With HISS, we obtain for AlCo2Cu [P4mm, #99] a calculated band-gap energy of 0.0 eV.
With vdW-DF3-opt2, we obtain for RhSn2 [Fm-3m, #225] an E_f of -0.4 eV/atom.
Calculations on As2TaW [Imm2, #44] with DFT-PBEsol yield a lowest Γ-point phonon frequency excluding acoustic modes (imaginary reported as negative) of 102.0 cm⁻¹.
Calculations on TiNb2TaC4 [P2/m] with BEEF-vdW yield a DOS near E_F (about ±0.2 eV) of 0.345 states/eV per atom.
Calculations on FeNb2Ta3 [Cmmm, #65] (ferromagnetic configuration) with r2SCAN+rVV10 yield a magnetic moment per atom of 0.1 μB/atom.
In experiments on USb (Fm-3m), the volume is 29.45 Å³/atom (diffraction). With HISS, we obtain for rock-salt uranium antimonide a mean atomic volume of 33 Å³ per atom.
With GW (G0W0@PBEsol), we obtain for Ba2La2O5 [P21/c] (+0.75% biaxial strain in the (001) plane) a calculated minimum direct band gap of 5.499 eV.
When W5Ge3 (Cr5B3 type, I4/mcm) is measured, a = 6.25, c = 11.72 Å (synthesised at high pressure). Calculations on W5Ge3 [I4/mcm] (-3% biaxial strain in the (001) plane) with DFT-r2SCAN yield an a of 9.532 Å, a length of lattice vector c of 5.196 Å, a ρ of 16.00 g/cc, an average distance from each atom to its closest neighbor of 2.525 Å, a shortest bond length from Ge to its first coordination sphere of 2.500 Å and a longest Ge–neighbour distance in the first coordination sphere of 2.928 Å.